Computed values

Nb2MoO6 (P-31m, no. 162), P-31m order with 33% unlike pairs; GGA-PBEsol; volume per atom: 11.2 A^3/atom
Sn2Ge2Si3 (R3m, no. 160), -0.8% biaxial strain in the (0001) plane; BEEF-vdW; volume per atom: 25.5 A^3/atom
LuZrSi2 (Amm2); r²SCAN; volume per atom: 18.6 A^3/atom
CoPtNi2Si4 (Pm, no. 6), +1% uniaxial strain along [100]; GGA-PBEsol; volume per atom: 12.5 A^3/atom
ZrSnSe2S2 (P-4, no. 81); GGA-PBEsol; volume per atom: 29.0 A^3/atom
ordered Cs0.5K2.5P (P3m1, no. 156); HSE06; volume per atom: 37.3 A^3/atom
C8H8O2S2 (P-1, no. 2); HSE06+D3; volume per atom: 10.6 A^3/atom [lab value: volume 10.90 Å³/atom (293 K, diffraction)]
MgCd2Sn2Se5 (R-3m), R-3m order with 40% unlike pairs; r²SCAN; volume per atom: 24.2 A^3/atom